In experiments on TaSi2 (P6222), the work function is 4.71 eV (298 K). DFT (PBE) gives C40 tantalum disilicide (0001) [P6222] (11.0-Å-thick slab) a WF of 4.19 eV.
DFT (PBE) predicts that neutral interstitial C in ScNbSi4 [I4/mmm] (24-site supercell, all Δμ = 0 relative to the elemental phases) (remark: doubtful: it includes the strain energy of another functional's geometry) has an energy of formation of 1.30 eV.
vdW-DF-cx gives the (001) surface of HfVO4 [P21] (14.9 Å film) a WF of 2.62 eV.
DFT (LDA) gives a (11-20) film of CoPt (about 8 Å thick ({110} on the underlying cubic axes), with Fe for the outermost Co) a calculated band gap Eg of 0.00 eV.
rev-vdW-DF2 gives CoNiBr4 [P2/m] a heat of formation of -0.54 eV per atom.
rev-vdW-DF2 gives a sheet of CrAsBr [P3m1] (1 layer) a heat of formation of -0.13 eV per atom.
DFT (PBEsol) gives In3GaN2As2 [Fmm2] an atomic volume of 19.8 Å3/atom.
PBE+D3(BJ) predicts that Bi2Sb2SeTe5 [P2/m] has an atomic volume of 31.9 Å3/atom.
DFT (PBEsol) gives SrCaTi2O6 (100) [I-42m] (5.4-Å-thick slab) a CBM depth below vacuum of 2.44 eV.
DFT (PBEsol) gives AlCo3 [Pm-3m] an atomic volume of 11.0 Å3/atom.
DFT (r2SCAN) predicts that a neutral Ba-site vacancy in barium manganite (BaMnO3) [Pm-3m] (40-site supercell) has a calculated largest spacing between adjacent energy levels near the Fermi level of 0.761 eV and a calculated energy of the lowest unoccupied state relative to the highest occupied state of 0.000 eV.
r2SCAN+D3(BJ)-ATM gives cubic Mo4GaS8 (001) (14.5-Å-thick slab) a total magnetic moment per atom of 0.07 μB per atom.
B3LYP predicts that C substituting for N in γ-germanium(IV) nitride (doped with 12.5% carbon) (remark: doubtful: the moment doesn't fit the electron count, so bands are partly filled on this k-mesh) has a calculated largest spacing between adjacent energy levels near the Fermi level of 1.331 eV, a calculated energy of the lowest unoccupied state relative to the highest occupied state of 0.000 eV, a cell spin magnetic moment of 0.848 Bohr magnetons and a largest local magnetic moment (spin contribution) of 0.269 Bohr magnetons.
DFT (LDA) predicts that a two-dimensional (2D) nanosheet of α-tellurium monoiodide (1 layer thick) has a CBM depth below vacuum of 4.67 eV.
vdW-DF-cx gives Se substituting for Te in Sc6NiTe2 [P31m] (1 out of 6) an electronic DOS in a window of about ±0.4 eV centered on the Fermi energy of 1.088 states/eV per atom.
DFT (PBEsol) predicts that Cs2LiGaCl6 [P4/mmm] has a calculated band gap Eg of 0.84 eV.
RPBE gives the (100) surface of SnGeO4 [Cmmm] (16.3 Å film) a CBM depth below vacuum of 7.11 eV.
DFT (PBEsol) gives a neutral Ge vacancy (site 5 of 6) in Ge3C [P3m1] (32-atom cell, C-rich) an energy of formation of 0.87 eV.
MACE-MPA-0 (machine-learned potential) gives the (110) surface of B2 RuAl [Pm-3m] (6.4 Å film) a surface energy σ of 2.27 J/m².
As measured, bulk Cr (Im-3m) has a band gap of 0 eV (a metal, no gap). DFT (PBE) gives alpha-chromium metal (110) (10.1-Å-thick slab) (remark: doubtful) a calculated band gap Eg of 0.00 eV.
DFT (PBE) gives MnRuP2 (010) [Pmc21] (18.3-Å-thick slab) an electronic DOS in a window of about ±0.2 eV centered on the Fermi energy of 0.597 states/eV per atom, a spin polarization near the Fermi level of -21.81 % and a largest local magnetic moment (spin contribution) of 1.131 Bohr magnetons.
DFT (PBEsol) gives ZrWC [P3m1] a cell length a of 3.116 Å, a c of 5.041 Å, a ρ of 11.24 g/cm³, a mean nearest-neighbour distance of 2.180 Å and a shortest interatomic distance of 2.136 Å.
MACE-MPA-0 (machine-learned potential) predicts that Nb5SbO6 [I4/mmm] has a heat of formation of -1.80 eV per atom.
revPBE gives a neutral W-site vacancy (next to 6 S) in a sheet of W3S5Te (27-site supercell) (remark: doubtful: the moment doesn't fit the electron count, so bands are partly filled on this k-mesh) a cell spin magnetic moment of 1.778 Bohr magnetons and a largest local magnetic moment (spin contribution) of 0.144 Bohr magnetons.
PET-MAD-S 1.6 (machine-learned potential) gives InGa2Al3P6 [Cm] a heat of formation of -0.60 eV per atom.
DFT (PBEsol) predicts that RhNiAl2 (110) [P4/mmm] (10.4-Å-thick slab) has a mean nearest-neighbour distance of 2.476 Å, a film thickness measured between the outermost atomic centers of 8.471 Å and a shortest interatomic distance of 2.400 Å.
DFT (PBEsol) gives PbSnSTe [R3m] a heat of formation of -0.40 eV per atom.
As measured, AlN (F-43m) has a smallest direct gap of 5.93 eV (film, spectroscopic ellipsometry). DFT (PBE) predicts that rock-salt aluminum nitride (001) (14.2-Å-thick slab) has a calculated lowest direct band-gap energy E_dir of 3.511 eV.
hybrid DFT (HSE06) gives a two-dimensional (2D) nanosheet of InSbTe2Se (remark: doubtful: it includes the strain energy of another functional's geometry) a ΔE_mix vs. isostructural 2D InSbTe3 and 2D InSbSe3 of 30.70 meV/atom.
DFT (PBEsol) gives a neutral C vacancy in carbon (C) [I41/amd] (biaxial ε∥ = -1% on (001), 32 atoms/cell) a mean radial shift ⟨Δr⟩ of the defect's first neighbours (negative if inward) of 0.101 Å and a maximum host-atom displacement Δr_max of 0.102 Å.
rev-vdW-DF2 predicts that a two-dimensional (2D) nanosheet of Mo2Te3S [Cm] (2-layer stack) (remark: doubtful) has a CBM depth below vacuum of 3.87 eV.
DFT (PBEsol) gives a (100) thin film of Ba4Sr (~11 Å thick ({210} of the parent cubic lattice), outermost Ba replaced by La) a calculated band gap Eg of 0.00 eV.